Computed values

PBE gives Ge$_{5}$Si [I$\bar{4}$m2] an average volume per atom of 23.3 A^3/atom.
PBEsol predicts that lanthanum scandium oxide [P$\bar{6}$m2] has an average volume per atom of 18.3 A^3/atom. Measurements on LaScO3 (Pnma) find a volume of 13.31 Å³/atom (diffraction).
PET-OMAD-S (machine-learned potential) predicts that CaTl3 [Pm-3m] has an average volume per atom of 27.0 A^3/atom. In the lab, it shows a volume of 27.54 Å³/atom (diffraction).
PBE predicts that ordered Ga$_{0.25}$Al$_{0.75}$N [I$\bar{4}$2m] has an average volume per atom of 10.9 A^3/atom.
PBEsol predicts that hcp elemental magnesium has an average volume per atom of 22.5 A^3/atom. Experimentally, it has a volume of 23.79 Å³/atom (diffraction).
PET-OMAD-S (machine-learned potential) predicts that rocksalt caesium fluoride (under 1 GPa) has an average volume per atom of 25.3 A^3/atom. In experiments on CsF (Fm-3m) at ambient pressure, the volume is 27.11 Å³/atom (diffraction).
MACE-MPA-0 (machine-learned potential) gives LaAl2Ge2 [P-3m1] (+1% uniaxial strain along [0001]) an average volume per atom of 22.7 A^3/atom. In the lab, unstrained LaAl2Ge2 (P-3m1) shows a volume of 22.43 Å³/atom (diffraction).
GFN1-xTB (tight binding) predicts that β-elemental tin [I4$_{1}$/amd] (+1.6% (001) biaxial strain) has an average volume per atom of 22.9 A^3/atom. Experimentally, unstrained Sn (I41/amd) has a volume of 27.06 Å³/atom (298 K, diffraction).